Within SCAN, ordered HgS0.5Te0.5 [P-4m2] (+1% biaxial strain in the (001) plane) is found to have a calculated electronic band gap of 0.0 eV.

Within HSE06@PBE, ordered In0.5Ga0.5N [P3m1] (-1.5% uniaxial strain along [11-20]) is found to have a calculated electronic band gap of 1.3 eV. Measurements on In0.5Ga0.5N (alloy, wurtzite, P63mc) find a band gap of 1.75 eV (film, 295 K, optical absorption).

Ga6N5P [P-6m2] was studied in HSE06@PBE, where its calculated electronic band gap equals 1.0 eV.

Within mBJ, AgAlSSe [Cc] is found to have a calculated electronic band gap of 2.6 eV.

rorisite (CaFCl) [P4/nmm] (at 10 GPa) was studied in GW (G0W0@PBE), where its calculated electronic band gap equals 8.6 eV.

Within HSE06@PBE, alpha-Ga2O3 is found to have a calculated electronic band gap of 4.4 eV. Measurements on Ga2O3 (R-3c) find a band gap of 5.1 eV (α, corundum).

Ta3W2C5 [R-3m] was studied in DFT-r2SCAN, where its calculated electronic band gap equals 0.0 eV.

Within HSEsol, zincblende CdS (+4.5% shear strain between [001] and [110]) is found to have a calculated electronic band gap of 1.9 eV. In the lab, unstrained CdS (cubic, F-43m) shows a band gap of 2.41 eV.